DFT results

Cs4Au2AsP (Amm2), -0.8% uniaxial strain along [100]; HSE06 hybrid DFT; lattice constant a 6.776 Å; unit cell dimension b 11.07 Å; c-axis length 7.803 Å; D_calc 5.852 g/cc; average nearest-neighbor distance ⟨dNN⟩ 3.056 Å; shortest As–neighbor distance in the first coordination shell 2.512 Å
C20H17N3O3 (P1), at 1 GPa; rVV10; lattice constant a 5.302 Å; unit cell dimension b 8.829 Å; c-axis length 9.187 Å; D_calc 1.494 g/cc; average nearest-neighbor distance ⟨dNN⟩ 1.146 Å; shortest H–neighbor distance in the first coordination shell 1.062 Å; vs measured: C20H17N3O3 (P1): a = 5.707, b = 8.886, c = 9.503 Å (single crystal, 293 K, single-crystal X-ray diffraction, on the paper's own axes)